Calculations on CsCl-type TmCd with r2SCAN meta-GGA yield a mean atomic volume of 26 Å3/atom. Experimentally, it has a volume of 24.21 Å³/atom (diffraction).
Calculations on the B19 WIr (110) surface (Pmma, no. 51) (5.9 Å thin film) with PET-MAD-S 1.6 (machine-learned potential) yield a surface energy σ of 3.5 J m-2.